| Formula | Space group | Method | Modulus of rigidity (G) [GPa] | Modulus of elasticity [GPa] | lab value |
|---|---|---|---|---|---|
| Ti3Mn2CuO | Fd-3m | r2SCAN | 87 | 215 | - |
| SrCaZr2N2S2F2 | No. 25 | r2SCAN | 53 | 133 | - |
| CuO | No. 55 | r²SCAN+U | 29 | 83 | CuO (C2/c): shear modulus 47 GPa (polycrystal, measured elastic data extrapolated to full density), Young's modulus 125 GPa (polycrystal, measured elastic data extrapolated to full density) |
| L21 Ru2FeSi | - | r2SCAN | 137 | 352 | - |
| Sc2RhSb | Fm-3m | r2SCAN | 7 | 22 | - |
| Fe8Ti3O18 | No. 143 | r²SCAN+U | 87 | 226 | - |
| K3PtI | P-6m2 | r²SCAN+rVV10 | 5 | 13 | - |
| LiNi2IrO6 | No. 146 | r2SCAN | 78 | 200 | - |